When the Ni-Co-Au-In compound Ni4Co2AuIn3 in Pm, no. 6 is calculated with SevenNet-l3i5 (machine-learned potential), the volume per atom is 15.8 Å³ per atom. When ScGa5B2N8 in P3m1 is calculated with PET-OMat-S (machine-learned potential), the volume per atom is 10.7 Å³ per atom. We ran PBEsol on KIn2TiCl6 (potassium indium titanium chloride) in R3, no. 146 (-3% strain applied along the [1-100] axis) and found that its volume per atom is 28.8 Å³ per atom. When In2Ga4P3Sb3 in P3m1, no. 156 is calculated with PBEsol, the volume per atom is 26.0 Å³ per atom. We ran SevenNet-l3i5 (machine-learned potential) on the Mg-W-Cu compound Mg3WCu12 in P4/mmm, no. 123 and found that its volume per atom is 13.3 Å³ per atom. Measurements on HgSe (F-43m) find a volume of 28.15 Å³/atom (diffraction). We ran SevenNet-0 (machine-learned potential) on HgSe (mercury(II) selenide) in P63/mmc, no. 194 and found that its volume per atom is 30.2 Å³ per atom. Experimentally, Ba2N (R-3m) has a volume of 35.03 Å³/atom (293 K, diffraction). We ran rVV10 on Ba2N (dibarium nitride) in R-3m, no. 166 and found that its volume per atom is 34.9 Å³ per atom. We ran PET-OMAD-S (machine-learned potential) on the La-Ag-Au-Sn compound La4AgAuSn4 in Cm, no. 8 and found that its volume per atom is 27.2 Å³ per atom. When SrNbNO2 in P4/mmm, no. 123 is calculated with vdW-DF, the volume per atom is 13.9 Å³ per atom. As measured, unstrained RhGa (Pm-3m) has a volume of 13.55 Å³/atom (diffraction). We ran r2SCAN on the Rh-Ga compound RhGa in P213, no. 198 (+2% (001) biaxial strain) and found that its volume per atom is 14.3 Å³ per atom. When Zr2MoSi2 (zirconium molybdenum silicide) in P4/mbm, no. 127 is calculated with r2SCAN, the volume per atom is 17.1 Å³ per atom. We ran MACE-MPA-0 (machine-learned potential) on the Cr-Ir compound Cr5Ir in P4/mmm, no. 123 (+1.5% (001) biaxial strain) and found that its volume per atom is 12.6 Å³ per atom.